DFT results

Q: What does SevenNet-l3i5 (machine-learned potential) give for Mg4Ta2O9 (space group P321)?
A: The V/N is 11.5 Å3/atom.
As measured, Mg4Ta2O9 (P-3c1) has a volume of 10.82 Å³/atom (diffraction).